{"compound": "rhombohedral Ge4SeS3", "space_group": "R3m, No. 160", "method": "LDA", "theoretical Eg [eV]": 0.46}
{"compound": "MgCdHgS3", "space_group": "P3m1", "system": "neutral S vacancy (next to 3 Cd and 1 Hg), 24-atom cell", "method": "PW91", "theoretical widest band gap in the vicinity of the Fermi level [eV]": 1.510, "theoretical occupied-unoccupied gap [eV]": 1.510}
{"compound": "alpha-tin monoselenide", "space_group": "Pnma, No. 62", "system": "sheet, 2 layers", "method": "rev-vdW-DF2", "IP [eV]": 4.54, "experiment": "SnSe (orthorhombic (GeS-type, Pnma)): ionisation energy 4.92 eV ((100) face, XPS secondary cut-off)"}
{"compound": "WMoIn2As2", "space_group": "C2/m", "method": "PBEsol", "V/N [Å3/atom]": 17.6}